Calculated properties

Within r2SCAN, CeCu2Al5 (Immm) (remark: the magnetic order is undecided) is found to have a maximum magnetic moment on an individual atom of 0.96 Bohr magnetons, a magnetization of 0.08 T, an abs((N_↑ − N_↓)/(N_↑ + N_↓)) at E_F of 3 % and an energy gain of the FM state over the most stable alternative spin configuration of 0.0 meV per magnetic atom.
RbMnZrF7 (Cmcm) was studied in r2SCAN+U (remark: the magnetic order is undecided), where its maximum magnetic moment on an individual atom equals 4.30 Bohr magnetons, its magnetization equals 0.00 T and its energy gain of the FM state over the most stable alternative spin configuration equals 0.0 meV per magnetic atom.
Gd3Ni2 (C2/m) was studied in r2SCAN, where its maximum magnetic moment on an individual atom equals 7.25 Bohr magnetons, its magnetization equals 2.33 T, its abs((N_↑ − N_↓)/(N_↑ + N_↓)) at E_F equals 15 % and its energy gain of the FM state over the most stable alternative spin configuration equals 11 meV per magnetic atom. Experiment gives it a net moment of 4.2 μB/atom (at 5 K, by magnetisation, on a polycrystal).
Within r2SCAN+rVV10, GdMg3 (Fm-3m) is found to have a maximum magnetic moment on an individual atom of 7.43 Bohr magnetons, a magnetization of 0.00 T, an abs((N_↑ − N_↓)/(N_↑ + N_↓)) at E_F of 0.0 % and an energy gain of the FM state over the most stable alternative spin configuration of -91 meV per magnetic atom.